According to r²SCAN, Mg2SrBa2Sb4 (space group C2/m, No. 12) (using the Ba2SrMg2As4 cell parameters) has a mean distance to the nearest neighbour of 2.917 Å and a mean distance from the Sb site to its first shell of neighbours of 2.772 Å.

At the optB86b-vdW level, RhTi4 (space group R-3m, No. 166) shows a density of states within about 0.2 eV of the Fermi level of 1.121 states/eV per atom.

According to LDA, As4SeS3Br4 (space group Cm) has a volume of 24 Å³ per atom.

According to r²SCAN, Cd2Hg2Se2TeS (space group P1, No. 1) (remark: doubtful: the gap is so narrow that the bands may be inverted) has a mean electron mass of 0.03 electron masses.

According to r²SCAN+SOC, SnAgCuY2 (space group Amm2, No. 38) has a density of states within about 0.2 eV of the Fermi level of 0.677 states/eV per atom.

At the PBEsol level, Al2Pt2Ba (space group I4/mmm, No. 139) (using the BaPt2Zn2 cell parameters) shows a resistivity times mean free path, ρλ (along c) of 18.39 10⁻¹⁶ Ω m².

According to HSE06, BaPbGa2Al2Se8 (space group P422) has a theoretical band gap of 2.8 eV.

According to HSE06, CuSi2P3 (space group Imm2) (-1% biaxial strain in the (100) plane) has a theoretical smallest direct gap of 0.232 eV.

According to HSE12, PtLaSi (space group I4_1md, No. 109) has a theoretical band gap of 0.0 eV. Measurements on PtLaSi (I41md) find a band gap of 0 eV (tI12, a metal, no gap).

At the LDA level, Ga2CO (space group P-4m2, No. 115) shows a volume of 12 Å³ per atom.

According to rVV10, Mg3Ge2ZnO6 (space group Pm) has a mean electron mass of 0.60 electron masses.

According to PBEsol, V4N2PAs (space group P-6m2) has a resistivity at 300 K of 37 μΩ cm.

At the r²SCAN level, Al2Co (space group P-62m, No. 189) shows a lattice constant a of 6.861 Å, a lattice constant c of 2.815 Å, a density of 4.902 g/cm³ and a mean distance to the nearest neighbour of 2.469 Å.

According to mBEEF, zinc blende ZnSe (+0.75% [110] uniaxial strain) has a theoretical band gap of 1.9 eV. In the lab, unstrained ZnSe (F-43m) shows a band gap of 2.58 eV (298 K, direct).

According to PBEsol, AlIn5As6 (space group P-4m2, No. 115) has a bulk modulus of 58 GPa.

At the HSE12+SOC level, Al2ZrSr2BaO9 (space group P-3m1, No. 164) ((0001) plane strained biaxially by +1%) shows a theoretical band gap of 0.0 eV.

According to r²SCAN, anatase HfO2 has a volume of 14 Å³ per atom. When HfO2 (P21/c) is measured, the volume is 11.53 Å³/atom (diffraction).

At the PBEsol level, PbCsBr3 (space group Cmcm, No. 63) ((010) plane strained biaxially by +3.6%) shows an energy relative to the unstrained cell of 6.172 meV/atom and a mean in-plane stress, positive in tension of 0.780 GPa.

According to SG4, ZnMgBa6Se8 (space group R32, No. 155) has an elastic Debye temperature of 211.3 K.

At the r²SCAN level, In4CsI5 (space group I4/m, No. 87) (remark: without LO-TO splitting) shows a top optical phonon of 109 cm⁻¹.

At the MACE-MPA-0 (machine-learned potential) level, PtNiCo2La2As4 (space group C222, No. 21) (remark: doubtful: the cell and its end members may not have kept one structure) shows an energy of mixing from LaCoNiAs2 and LaCoPtAs2 in the I-4m2 structure of -9.466 meV/atom.

At the LDA level, Sr3GeO (space group Imma, No. 74) shows an energy of formation of -1.6 eV per atom.

According to PBEsol, CsLi2Sb (space group R-3m) has a mean electron mass of 0.22 electron masses.

At the r²SCAN+D3(BJ) level, Lu2IClBr4 (space group P1, No. 1) shows a volume of 34 Å³ per atom.